PBE gives β-aluminium fluoride a lattice constant a of 7.051 Å, a lattice constant b of 12.21 Å and a lattice constant c of 7.283 Å. In experiments on AlF3 (Cmcm), a = 6.931, b = 12.002, c = 7.134 Å (diffraction, on the paper's own axes). PBE gives HfNbC2 (R-3m, No. 166) a lattice constant a of 3.221 Å, a lattice constant c of 15.84 Å, a density of 10.34 g/cm³, a mean distance to the nearest neighbour of 2.268 Å and a shortest distance between two atoms of 2.254 Å. PBEsol predicts that a substitutional Zr impurity at the Ti site (Zr_Ti) in TiSiC2 (P6_3mc, No. 186) (on 1 of 8 sublattice sites) has a lattice constant a of 3.187 Å, a lattice constant c of 10.73 Å, a mean distance from the doped site to its 4 nearest neighbours of 2.119 Å and a change in volume per atom of 1.531 %. r2SCAN gives PdNiGaAs (Pmn2_1, No. 31) a lattice constant a of 3.480 Å, a lattice constant b of 5.653 Å, a lattice constant c of 6.061 Å, a density of 8.628 g/cm³, a mean distance to the nearest neighbour of 2.399 Å and a shortest distance between two atoms of 2.383 Å. PBEsol predicts that a substitutional As impurity at the Ge site (As_Ge) (site 5 of 5) in SnSi4Ge5 (Cm, No. 8) (on 1 of 15 sublattice sites) has a lattice constant a of 13.21 Å, a lattice constant b of 4.023 Å, a lattice constant c of 9.773 Å, a mean distance from the doped site to its 4 nearest neighbours of 2.502 Å and a change in volume per atom of -0.086 %. r2SCAN predicts that Ga substituting for Al (6-fold site) in Al2SiO5 (Pnnm) (1 in 8) has a lattice constant a of 7.799 Å, a lattice constant b of 7.918 Å, a lattice constant c of 5.593 Å, a mean distance from the doped site to its 6 nearest neighbours of 1.997 Å and a change in volume per atom of 1.156 %. PBE predicts that Te substituting for As in wurtzite BAs (P63mc) (1 in 18) has a lattice constant a of 3.420 Å, a lattice constant c of 5.609 Å, a mean distance from the doped site to its 4 nearest neighbours of 2.248 Å and a change in volume per atom of 1.819 %. r2SCAN gives AlTaO4 (Pbcn) a lattice constant a of 4.476 Å, a lattice constant b of 11.29 Å and a lattice constant c of 4.762 Å. In the lab, it shows a = 4.473, b = 11.308, c = 4.775 Å (diffraction, on the paper's own axes).